1. La₂Pd₂SnZn (space group #7), (100) biaxial strain, ε = +2.4%: DFT (r2SCAN) atomic volume 24 Å³ per atom
2. CoGe₂Pd₃Si₂ (space group #6), pressurized to 9 GPa: DFT (LDA) atomic volume 13 Å³ per atom
3. Li₂O₄SiSr (space group #152), pressurized to 10 GPa: DFT (PBEsol) relative volume variation -8.306 %
4. C₃Ge₄Si₇ (space group #160): DFT (PBE) formation energy from the elements 0.3 eV/atom
5. Ga₂HgS₄ (space group #82), pressurized to 2 GPa: SevenNet-0 (machine-learned potential) atomic volume 23 Å³ per atom [experiment: Ga2HgS4 (I-4) at ambient pressure: volume 22.21 Å³/atom (diffraction)]
6. GaGdO₃ (space group #167): DFT (PBE) (remark: doubtful) hole eff. mass (directional harmonic avg.) 1.186 m₀
7. CsLiNb2Se6 (space group R32): DFT (PBE) formation energy from the elements -0.7 eV/atom
8. delta-AuSn (space group P63/mmc), -4.5% biaxial strain in the (11-20) plane: SCAN (remark: doubtful) ⟨vF⟩ 10.71 10⁵ m/s